Crystal, Symmetry, Theory, Result, measured
ScNiAl2, Cmcm, GGA-PBE, shear modulus 65 GPa; Young's modulus 161 GPa, -
AgTi2VSe6, P-31m, r²SCAN+rVV10, density 5.59 g/cm³; energy above competing phases 23 meV/atom; cohesive energy 4.45 eV/atom; states at Fermi level 0.30 per eV per atom, -
ZrRhBi, F-43m, GGA-PBE, energy of formation -0.71 eV per atom, -
Na2RuIrO6, P-1, r²SCAN+rVV10, volume 12.2 Å³ per atom, -
K2Pt3Au, Cmcm, r²SCAN, calculated band gap 0.00 eV, -
ZrNi4Rh, F-43m, GGA-PBEsol, net moment 0.00 μB per atom, -
(C2H6O)(Cl2), P2/c, r²SCAN+D4, calculated least direct gap 2.53 eV, -
rock-salt ZrS, -, r²SCAN, density 5.74 g/cm³; energy above competing phases 298 meV/atom; cohesive energy 5.88 eV/atom; states at Fermi level 0.66 per eV per atom, -
Rb2SrV4O12, P4/mmm, r²SCAN+rVV10, energy of formation -2.70 eV per atom, -
Sc6OsTe2, P-62m, r²SCAN, volume 22.2 Å³ per atom, volume 21.63 Å³/atom (diffraction)
Rb3Lu3Te2S4, P-3m1, r²SCAN, electronic permittivity by r2SCAN 5.26, -
BeCrO3, Pnma, r²SCAN+U, energy of formation -2.33 eV per atom, -
Eu2BS3Br, Ama2, r²SCAN, largest atomic moment 6.85 μB; magnetisation 0.83 T; lead of parallel spins over the best other order 6 meV per magnetic atom, -
KRh3Te3, Immm, r²SCAN+rVV10, energy of formation -0.43 eV per atom, -
RbTlSn2Se6, P1, HSE, calculated least direct gap 1.94 eV, -
KCuMn2S3, Fmmm, GGA-PBE, density 3.32 g/cm³; energy above competing phases -10 meV/atom; cohesive energy 3.81 eV/atom, -
Na3TaS4, I-43m, GGA-PBE, volume 23.5 Å³ per atom, -
KTlS, P21/m, r²SCAN+rVV10, volume 30.7 Å³ per atom, -
KAu3Sn2, Cmcm, r²SCAN, volume 28.5 Å³ per atom, -
PtIn2Br6, Fm-3m, r²SCAN+rVV10, volume 29.2 Å³ per atom, -
MnO, Pbca, r²SCAN, volume 13.4 Å³ per atom, MnO (Fm-3m): volume 10.98 Å³/atom (diffraction)
CaCoTc2O6, R3, r²SCAN+U, energy of formation -1.99 eV per atom, -
MnPtO3, R-3, r²SCAN+rVV10, net moment 0.00 μB per atom, -
Ba2CdAs2, I4/mmm, r²SCAN, energy of formation -1.04 eV per atom, -
Cu2CoO3, Pmmn, r²SCAN+U, density 6.39 g/cm³, -
Li2BaBeAs2, C2/m, r²SCAN, energy of formation -0.81 eV per atom, -
CrVF5, C2/c, r²SCAN+U+rVV10, largest atomic moment 3.05 μB; magnetisation 0.00 T; lead of parallel spins over the best other order -1 meV per magnetic atom, saturation moment per atom 0.123 μB
K2SiO3, Cmc2_1, GGA-PBE, energy of formation -2.31 eV per atom, K2SiO3 (orthorhombic): formation enthalpy -1542 kJ/mol
RbAlSb2, P-42_1m, r²SCAN+rVV10, energy of formation -0.34 eV per atom, -
Ti2N2ICl, Pmmn, r²SCAN, density 4.06 g/cm³; energy above competing phases 16 meV/atom; states at Fermi level 0.096 per eV per atom, -
Lu2MoO4(SeO3)2, P-1, a fit to the RPA's screening (on r²SCAN's bands), inverse range of the screening 1.42 Å⁻¹, -
Rb2CaMgI6, Fm-3m, r²SCAN+rVV10, net moment 0.00 μB per atom, -